DFT results

La4Te7 (space group P-42m) | r2SCAN+rVV10 | magnetic moment: 0.0 μB/atom
La4SiO2 (space group R-3m) | r2SCAN+rVV10 | formation energy: -1.8 eV/atom
hafnium selenide (Hf3Se2) (space group P63/mmc) | r2SCAN+rVV10, harmonic | lowest optical phonon at Γ (negative if imaginary) by r2SCAN: 52 cm⁻¹ | highest phonon at Γ without the LO shift by r2SCAN: 223 cm⁻¹ | lowest phonon among the waves that double the cell (negative if imaginary) by r2SCAN: 27 cm⁻¹ | frequency of the most imaginary phonon by r2SCAN with dispersion forces (negative, or 0 if there is none): 0 cm⁻¹ | top of the phonon spectrum by r2SCAN: 238 cm⁻¹ | mean phonon frequency by r2SCAN: 154 cm⁻¹
scandium chromium vanadium selenide (ScCrVSe4) (space group Cm) | Boltzmann equation in r2SCAN (remark: without scattering by spins) | ratio of the best direction's lattice thermal conductivity to the worst's at 300 K by the Boltzmann equation in r2SCAN: 1.66 | lattice thermal conductivity in its worst direction at 300 K by the Boltzmann equation in r2SCAN: 4.49 W/(m K) | mean lattice thermal conductivity in r2SCAN at 300 K: 5.81 W/(m K)
copper cadmium gallium sulfide (CuCdGaS3) (space group C2221) | r2SCAN+rVV10 | calculated least direct gap: 1.00 eV
MoGdO4F (space group P21/c) | r2SCAN+U | volume: 14 Å³/atom
barium indium iodide (Ba5InI4) (space group I4/m) | r2SCAN | magnetic moment: 0.0 μB/atom
copper manganese sulfide (Cu4MnS4) (space group I-42m) | HSE06 | calculated band gap: 0.0 eV
alpha-trimagnesium dibismuthide | optB86b-vdW | formation energy: -0.2 eV/atom [experiment: formation enthalpy -132 kJ/mol (298 K, Knudsen effusion mass spectrometry)]
magnesium niobium nitride (Mg2NbN3) (space group C2/m) | r2SCAN | density: 4.88 g/cm³ | energy above competing phases: 17 meV/atom | cohesive energy: 5.26 eV/atom
Ca2PtAg (space group P21/m) | r2SCAN | root-mean-square Fermi velocity: 6.24 10⁵ m/s | plasma frequency along a: 3.52 eV | plasma frequency along b: 4.40 eV | plasma frequency along c: 4.00 eV
B2 ScAl (space group Pm-3m) | r2SCAN+rVV10, from the optical spectrum | plasma energy of the free electrons: 3.67 eV
K-Au-Sn compound KAu3Sn3 (space group Pmmn) | r2SCAN | volume: 24 Å³/atom [experiment: volume 23.64 Å³/atom (293 K, diffraction)]
fluorite-type Ga2Pt(1 1 1) surface (space group Fm-3m) | r2SCAN | work function: 4.3 eV
AlCuSeS (space group I212121) | AMSET without the carriers' screening of phonons (r2SCAN's bands fitted to HSE06's, with spin-orbit coupling) | share of polar phonons in the pure crystal's scattering of holes at 600 K: 98 % | ratio of the best axis's peak power factor with holes at 600 K by AMSET to the worst axis's at that doping: 1.4 | peak power factor with holes at 600 K by AMSET along the best axis: 22.2 μW/(cm K²) | conductivity with 10¹⁹ holes per cm³ at 600 K by AMSET: 11 S/cm | mobility with 10¹⁹ holes per cm³ at 600 K by AMSET: 7 cm²/(V s)
yttrium thorium manganese silicide (Y3ThMn4Si4) (space group P4mm) | r2SCAN | density: 5.84 g/cm³ | energy above competing phases: 5 meV/atom | cohesive energy: 4.80 eV/atom | states at Fermi level: 0.45 per eV per atom
lithium tantalum oxide (LiTaO2) (space group P63/mmc) | r2SCAN | formation energy: -2.6 eV/atom
Si2BP (space group P-4m2) | HSE06 | magnetic moment: 0.0 μB/atom
samarium indium sulfide (SmInS3) (space group Pnma) | r2SCAN+rVV10 (remark: without LO-TO splitting) | highest zone-center phonon: 341 cm-1
kesterite ZnCu2SiTe4, temperature: 600, bands: hse06, carriers: electrons, doping: 19 | r2SCAN's bands fitted to HSE06's (with spin-orbit coupling) | band gap of the bands used, in HSE06 with spin-orbit coupling: 1.09 eV
La2Pd6Sb (space group C2/m) | r2SCAN | shear modulus: 28 GPa | Young's modulus: 78 GPa
calcium gallium silicide (Ca4Ga3Si) (space group Pmm2) | r2SCAN | magnetic moment: 0.0 μB/atom
Li2Ni2C (space group P4/mmm) | r2SCAN | shear modulus: 51 GPa | Young's modulus: 132 GPa
gamma-Nb4N3 | r2SCAN+rVV10 | bulk modulus: 306 GPa
thallium niobium sulfide (Tl3NbS4) (space group I-43m) | r2SCAN | shear modulus: 6 GPa | Young's modulus: 17 GPa
Sr2La2O5 (space group Cmcm) | an independent-particle absorption spectrum (r2SCAN, shifted to HSE06's gap) (remark: by direct transitions alone, 0.40 eV above the indirect gap) | photon energy at which absorption reaches 1 per μm: 4.88 eV
YBi3Te6 (space group R3m) | HSE06+D3 | formation energy: -0.6 eV/atom
Ti-Ni-Be compound Ti2NiBe3 (space group R-3m) | r2SCAN | density: 4.43 g/cm³ | energy above competing phases: 14 meV/atom | cohesive energy: 4.54 eV/atom | states at Fermi level: 0.82 per eV per atom
Y2ZrO5 (space group Pnma) | HSE06 | calculated band gap: 4.7 eV
Hf-Co-Al compound HfCo3Al2 (space group P-3m1) | r2SCAN | bulk modulus: 164 GPa
Nb-Pd compound Nb2Pd (space group I4/mmm), (1 0 3) face | r2SCAN | surface energy: 1.9 J/m2
zirconium tin oxide (ZrSnO4) (space group Cmmm) | HSE06+D3 | formation energy: -2.7 eV/atom